Computed values

[DFT (r2SCAN)] TiFe2Sb in #225: Fe 3d electron count per atom (filled states) = 7.1, Fe 3d-band center vs. EF (occupied states) = -2.00 eV, Ti 3d electron count per atom (filled states) = 3.0, Ti 3d-band center vs. EF (occupied states) = -2.25 eV, Sb 5s electron count per atom (filled states) = 1.5, Sb 5s-band center vs. EF (occupied states) = -11.42 eV
[DFT (r2SCAN)] Hf2TiIr3 in Immm: bulk modulus B0 = 223 GPa
[DFT (r2SCAN)] V3Mo8 in C2/m: Re(ε) at 633 nm = -0.27, ε2 at 633 nm = 28
[DFT (r2SCAN)] Zn6PtRh5 in #65: calculated E_gap with SO coupling = 0.00 eV
[r²SCAN+rVV10] Bi3Te in #25: Re(ε) at 633 nm = -31, ε2 at 633 nm = 11
[hybrid DFT (HSE06)] ScTmO2Te in #11 (remark: 4f levels left out): calculated direct gap Eg^dir = 2.98 eV, calculated E_gap with SO coupling = 2.01 eV, calculated Eg^dir (with SOC) = 2.88 eV
[r²SCAN+U] hexagonal CePO4: E_form = -3.3 eV atom⁻¹; vs experiment: CePO4 (P21/c): formation enthalpy -1964 kJ/mol (powder, 298 K, oxide melt solution calorimetry)
[DFT (r2SCAN)] FeRuRh3 in P21/m: DOS at EF = 0.92 per eV per atom
[DFT (r2SCAN)] YNiCuGa2 in I-4m2: bulk modulus B0 = 109 GPa
[r²SCAN+rVV10] AuLaSrTe3 in #11: avg. Bader charge (Sr) = 1.49 e, avg. Bader charge (La) = 1.73 e, avg. Bader charge (Au) = -0.34 e, avg. Bader charge (Te) = -0.96 e
[DFT (r2SCAN)] Sc8As3PSe3 in #166: CIELAB lightness L* = 58, a* value = -2, color parameter b* = -12, C*ab = 12
[DFT (r2SCAN)] GaIr6Sc5 in #71: worst-axis ρ0λ = 68.0 ×10⁻¹⁶ Ω m²
[DFT (r2SCAN)] Co4As3S5 in #146: 3d-projected local density of states at the Fermi level per eV per cobalt atom = 0.50, 4s-projected local density of states at the Fermi level per eV per arsenic atom = 0.044, 4p-projected local density of states at the Fermi level per eV per arsenic atom = 0.080, 3p-projected local density of states at the Fermi level per eV per sulfur atom = 0.15
[DFT (r2SCAN)] Ti3Co2In in P4/mmm: avg. Bader charge (Ti) = 1.17 e, avg. Bader charge (Co) = -1.35 e, avg. Bader charge (In) = -0.81 e
[r²SCAN+rVV10] Bi4Sn3Ba2 in #2, 119Sn Mössbauer spectrum: site-averaged isomer shift δIS (CaSnO3 or SnO2 reference) = 2.34 mm/s
[r²SCAN+rVV10] NbSrKSe4 in #11: E_form = -1.5 eV atom⁻¹